Calculated properties

monoclinic yttrium niobate (space group P2_1/c) ((100)-plane biaxial strain: -1.5%, cell clamped out of plane) was studied in HSE06@PBE, where its theoretical lowest direct bandgap equals 4.230 eV. In the lab, unstrained YNbO4 (monoclinic fergusonite, C2/c) shows a band gap of 4.55 eV (powder, UV-vis diffuse reflectance). Within PBEsol, MgZnO2 (space group Cm) (-1.2% uniaxial strain along [010]) is found to have a theoretical lowest direct bandgap of 1.729 eV. In experiments on MgZnO2 (alloy, P63mc), the band gap is 4.5 eV (film). Within r2SCAN, tetragonal Pb2HfTiO6 (space group I4mm) ((100) biaxial strain, ε = -1%) is found to have a theoretical lowest direct bandgap of 2.923 eV. Within GLLB-SC, monoclinic Ge4STe3 (space group Pm) is found to have a theoretical lowest direct bandgap of 0.618 eV. Li7BiO6 (space group R3) (on the lattice of Li7TaO6) was studied in HSEsol, where its theoretical lowest direct bandgap equals 3.858 eV. InAlSb2 (space group P-4m2) (at 4 GPa) was studied in GW (G0W0@LDA), where its theoretical lowest direct bandgap equals 1.431 eV. Within PBE+D3(BJ), tetragonal ZnSn3O4 (space group P4mm) (same cell size and shape as CdSn3O4) is found to have a theoretical lowest direct bandgap of 1.264 eV. Within LDA, δ-gallium(II) selenide (+1% strain along the [11-20] axis, no transverse cell relaxation) is found to have a theoretical lowest direct bandgap of 0.632 eV. In the lab, GaSe (P63mc) shows a band gap of 2.3 eV (film, 3 layers, 77 K, scanning tunnelling spectroscopy). trigonal HgZnS2 (space group P3m1) was studied in PBE0@PBE, where its theoretical lowest direct bandgap equals 1.911 eV. WMoSe2Te2 (space group P3m1) (+2.25% biaxial strain in the (0001) plane, other dimensions held) was studied in HSE06@PBE (remark: doubtful: the step to a band edge, which was taken from another method's bands, may not hold here), where its theoretical lowest direct bandgap equals 0.772 eV. monoclinic TaNbO5 (space group Pm) (under uniaxial strain of +2% in the [001] direction) was studied in HSEsol, where its theoretical lowest direct bandgap equals 4.211 eV. Within PBE+D3(BJ), rhombohedral Sb2Se2Te (space group R-3m) ((0001) biaxial strain, ε = -1%) is found to have a theoretical lowest direct bandgap of 0.166 eV. Within PBE, rhombohedral MgZnSn2O6 (space group R3) ((0001) biaxial strain, ε = +1.2%) is found to have a theoretical lowest direct bandgap of 2.046 eV. HfTi3O8 (space group P-4m2) (-1% biaxial strain in the (100) plane) was studied in GFN1-xTB (tight binding), where its theoretical lowest direct bandgap equals 1.493 eV. Within PBE0@PBE, rhombohedral LiLuO2 (space group R-3m) is found to have a theoretical lowest direct bandgap of 7.542 eV. Within PBEsol, monoclinic Ga4TeSe2S (space group Cm) ((001) biaxial strain, ε = -2.4%) is found to have a theoretical lowest direct bandgap of 0.819 eV. anatase hafnia was studied in WC, where its theoretical lowest direct bandgap equals 4.580 eV. Experiment gives HfO2 (phase not stated) a smallest direct gap of 5.9 eV. Within LDA, hexagonal SbB2N3 (space group P-6m2) is found to have a theoretical lowest direct bandgap of 0.303 eV. monoclinic Cd2ZnCl6 (space group C2/m) ((010) biaxial strain, ε = +1.6%) was studied in LDA, where its theoretical lowest direct bandgap equals 3.754 eV. Within HSE06, a sheet of Sn2S3Se (+3% uniaxial strain along a shortest lattice vector) is found to have a theoretical lowest direct bandgap of 1.808 eV. trigonal ScCu2InO4 (space group P-3m1) ((0001) biaxial strain, ε = -3%) was studied in r2SCAN, where its theoretical lowest direct bandgap equals 1.646 eV. Within PW91, orthorhombic Al2InN3 (space group Cmc2_1) ((001)-plane biaxial strain: +3%, cell clamped out of plane) is found to have a theoretical lowest direct bandgap of 1.811 eV. Within r2SCAN, rhombohedral InGaPSb (space group R3m) ((0001) biaxial strain, ε = +1.5%) is found to have a theoretical lowest direct bandgap of 0.302 eV. cubic CdZnIn4O8 (space group F-43m) (under uniaxial strain of +0.75% in the [001] direction) was studied in r2SCAN, where its theoretical lowest direct bandgap equals 1.713 eV.